Calculated properties

According to DFT-r2SCAN, tetragonal NbLaSi (No. 129) (spin-paired calculation) has a density of 6.19 g/cm^3, a cohesion energy of 5.60 eV/atom and a DOS at the Fermi level of 0.661 per eV per atom.
According to DFT-r2SCAN, interstitial H in orthorhombic Zr6Hf3O (No. 36) has an Eb of one added H atom of 0.61 eV, an effective volume of one added hydrogen atom of 3.0 Å3 and a M_tot(host cell + one H atom) − M_tot(host cell) of 0.00 Bohr magnetons.
According to DFT-r2SCAN, the (114) surface of La3Ni4Si4 (Immm) (no spin) has a WF of 3.3 eV.
According to DFT-r2SCAN, orthorhombic UK2OS3 (No. 62) has a compression modulus of 25 GPa.
According to DFT-r2SCAN, a (1 0 0)-oriented orthorhombic Ni3Co2Th surface (No. 65) has a WF of 3.8 eV.
At the DFT-r2SCAN level, BaAg9Zn2 (I41/amd) shows a formation energy from the elements of -0.1 eV/atom.
According to DFT-r2SCAN, half-Heusler NiTiSb has a magnetic moment per atom of 0.0 Bohr magnetons per atom.
According to DFT-r2SCAN, La2Ga2Se (R-3m) has a density of 6.35 g/cm^3, an energy relative to the most stable decomposition products of -45 meV atom⁻¹, a cohesion energy of 4.66 eV/atom and a DOS at the Fermi level of 0.34 per eV per atom.
According to DFT-r2SCAN, orthorhombic AlLaBaO4 (No. 19) has a compression modulus of 113 GPa.
At the DFT-r2SCAN level, cubic Mn2Lu2O7 (No. 227) shows a site magnetic moment (max.) of 2.57 Bohr magnetons, a saturation magnetic polarisation Js of 0.59 T and an energy change from FM to the most stable non-FM ordering of 1 meV per magnetic atom. In the lab, Mn2Lu2O7 (Fd-3m) shows a saturation moment per atom of 0.4727 μB (powder, 5 K, magnetization versus field).
According to DFT-r2SCAN, a neutral N vacancy in Sr3FeN3 (P63/m) (N-rich) has a defect formation enthalpy ΔHf of 2.4 eV.
At the DFT-r2SCAN level, a (1 0 1)-oriented tetragonal AgYTe2 surface (No. 113) shows a surface formation energy of 0.5 J m-2.
According to DFT-r2SCAN, the (102) surface of DyNi4P3 (P4/mmm) has a r2SCAN molecular adsorption energy of CH4 of -0.21 eV.
At the DFT-r2SCAN level, interstitial Be in orthorhombic NbHfC (No. 31) shows an Eb of one added Be atom of -1.00 eV, an effective volume of one added beryllium atom of 4.5 Å3 and a M_tot(host cell + one Be atom) − M_tot(host cell) of 0.00 Bohr magnetons.
According to r2SCAN+rVV10, orthorhombic CaC4N6 (No. 58) has a magnetic moment per atom of 0.0 Bohr magnetons per atom.
According to DFT-r2SCAN, the (213) surface of Pd2CuIn (I4/mmm) has a WF of 4.5 eV.
At the DFT-r2SCAN level, trigonal AlCdSbS (No. 156) shows a magnetic moment per atom of 0.0 Bohr magnetons per atom.
According to HSE06+MBD-FI, ZrTaS4 (P2/m) (scheme: MBD-FI, parts: layers) has an interlayer binding energy (HSE06+MBD-FI) of 18.7 meV Å⁻².
At the DFT-r2SCAN level, orthorhombic AlZnAsSe (No. 25) shows a density of 4.48 g/cm^3, an energy relative to the most stable decomposition products of 40 meV atom⁻¹ and a cohesion energy of 3.31 eV/atom.
According to DFT-r2SCAN, a (0 1 3)-oriented orthorhombic PtZrSi surface (No. 62) has a surface formation energy of 2.1 J m-2.
According to DFT (LDA), orthorhombic BiBa4S2 (No. 63) has a mean atomic volume of 36 Å^3/atom.
At the DFT-r2SCAN level, rhombohedral TiScN2 (No. 166) shows a mean atomic volume of 10 Å^3/atom.
At the r2SCAN+rVV10 level, KGeP (P63mc) shows a compression modulus of 42 GPa.
At the DFT-r2SCAN level, tetragonal lithium calcium silicate (No. 121) shows a depth of the hole polaron level of 2.28 eV and an EST (hole) of 0.729 eV.